Calculated properties

Within r2SCAN+U, Cr2O3(AsO4) in P-1 is found to have a volume of 12.8 Å3/atom.

HfNi4Pt in F-43m, no. 216 was studied in r²SCAN, where its volume equals 12.6 Å3/atom.

Experimentally, K2PdCl4 (P4/mmm) has a volume of 28.77 Å³/atom (diffraction). K2PdCl4 in P4/mmm, no. 123 was studied in GGA-PBE, where its volume equals 31.0 Å3/atom.

Cs2NaI in R-3m was studied in GGA-PBE, where its volume equals 71.1 Å3/atom.

Within r²SCAN, ordered Mg0.5Cd0.5As2 in F222, no. 22 is found to have a volume of 24.8 Å3/atom.

Within r²SCAN, EuB4O6F2 in P-3, no. 147 is found to have a volume of 10.3 Å3/atom.

VReCl6 in P31m, no. 157 was studied in r2SCAN+U, where its volume equals 26.2 Å3/atom.

GeNF in Iba2 was studied in r2SCAN+rVV10, where its volume equals 13.0 Å3/atom.

MgFeSiO4 in Imm2 was studied in GGA-PBEsol, where its volume equals 9.6 Å3/atom.

Cu2Cl3 in Imm2 was studied in r2SCAN+rVV10, where its volume equals 21.0 Å3/atom.

Cs2AgScCl6 in Fm-3m was studied in r2SCAN+rVV10, where its volume equals 27.9 Å3/atom.

Y2Zn3N4 in P3m1, no. 156 was studied in r²SCAN, where its volume equals 12.8 Å3/atom.

Within r2SCAN+rVV10, NH4FeF4 in I-4c2, no. 120 is found to have a volume of 8.9 Å3/atom.

CaMnCl6 in R3 was studied in r2SCAN+U, where its volume equals 27.0 Å3/atom.

As measured, GaSe (P63mc) has a volume of 24.41 Å³/atom (diffraction). 4H-GaSe was studied in r2SCAN+D3, where its volume equals 24.6 Å3/atom.

As measured, LaPtSn (Pnma) has a volume of 23.63 Å³/atom (diffraction). LaPtSn in Imm2, no. 44 was studied in r²SCAN, where its volume equals 24.6 Å3/atom.